First-principles data

formula & symmetry & case & functional & remark & result & expt. \\
\hline
cubic perovskite strontium ferrate(IV) & - & - & r²SCAN & - & lattice constant a 3.829 Å; ρ 5.665 g/cc; ⟨d$_{NN}$⟩ 2.073 Å; mean nearest-neighbour (NN) distance of strontium for a coordination number of 12 2.707 Å & a = 3.869 Å (perovskite, cubic or pseudocubic cell), density = 5.488 g/cm³ (perovskite, from unit-cell volume) \\
hexagonal mercuric oxide & - & - & rev-vdW-DF2 & doubtful & lattice constant a 3.624 Å; c-axis length 8.780 Å; ⟨d$_{NN}$⟩ 2.080 Å & a = 3.577, c = 8.681 Å (diffraction) \\
Kr & Pm-3n & - & HSE06+D3 & - & lattice constant a 7.757 Å; ρ 2.385 g/cc; ⟨d$_{NN}$⟩ 3.993 Å; shortest Kr nearest-neighbour distance 3.878 Å; distance from Kr to its farthest first-shell neighbor 4.750 Å & Kr (solid, Fm-3m): density = 2823 kg/m³ (117 K) \\
SnSTe & P6$_{3}$mc, no. 186 & ε_[1$\bar{1}$00] = -1%, uniaxial & r2SCAN+D3(BJ) & - & lattice constant a 3.872 Å; c-axis length 12.43 Å; ρ 5.688 g/cc; ⟨d$_{NN}$⟩ 2.719 Å; shortest Te nearest-neighbour distance 2.882 Å; distance from Te to its farthest first-shell neighbor 2.884 Å & - \\
Hg$_{5}$Se$_{4}$Te & R3m, no. 160 & - & r²SCAN & - & lattice constant a 4.429 Å; c-axis length 54.23 Å; ρ 7.821 g/cc; ⟨d$_{NN}$⟩ 2.689 Å & - \\
calcium thiogallate (CaGa$_{2}$S$_{4}$) & Cccm, no. 66 & - & r²SCAN & - & lattice constant a 6.011 Å; cell parameter along the b axis 10.15 Å; c-axis length 10.18 Å; ρ 3.292 g/cc; ⟨d$_{NN}$⟩ 2.376 Å & - \\
Y$_{4}$Ti$_{4}$Si$_{3}$Ge & I4mm, no. 107 & - & PBEsol & - & lattice constant a 5.653 Å; c-axis length 15.06 Å; ρ 4.858 g/cc; ⟨d$_{NN}$⟩ 2.765 Å & - \\
ScAuAg & P4/mmm, no. 123 & - & r²SCAN & - & lattice constant a 3.539 Å; c-axis length 8.806 Å; ρ 10.53 g/cc; ⟨d$_{NN}$⟩ 2.894 Å; mean nearest-neighbour (NN) distance of silver for a coordination number of 10 2.910 Å & - \\
GaSb$_{3}$Se$_{4}$Te$_{2}$ & R3m, no. 160 & - & r2SCAN+rVV10 & - & lattice constant a 4.041 Å; c-axis length 58.20 Å; ρ 6.090 g/cc; ⟨d$_{NN}$⟩ 2.805 Å; shortest Se nearest-neighbour distance 2.600 Å; distance from Se to its farthest first-shell neighbor 2.795 Å & - \\
CdHgTe$_{2}$ & Pmn2$_{1}$, no. 31 & under 1 GPa & r²SCAN & - & lattice constant a 4.612 Å; cell parameter along the b axis 9.212 Å; c-axis length 6.505 Å; ρ 6.827 g/cc; ⟨d$_{NN}$⟩ 2.818 Å; mean distance between the cadmium site and the 4 closest atoms 2.817 Å & - \\
ordered In$_{0.5}$Ga$_{0.5}$AlO$_3$ & R$\bar{3}$, #148 & ε_[0001] = +1%, uniaxial & r²SCAN & - & lattice constant a 5.074 Å; c-axis length 14.23 Å; ρ 5.253 g/cc; ⟨d$_{NN}$⟩ 1.903 Å; shortest Al nearest-neighbour distance 1.859 Å; distance from Al to its farthest first-shell neighbor 2.033 Å & - \\
SiCl3 & R-3 & at 6 GPa & HSE06+D3 & - & lattice constant a 5.712 Å; c-axis length 18.90 Å; ρ 2.507 g/cc; ⟨d$_{NN}$⟩ 2.008 Å; shortest Si nearest-neighbour distance 2.008 Å; distance from Si to its farthest first-shell neighbor 2.008 Å & - \\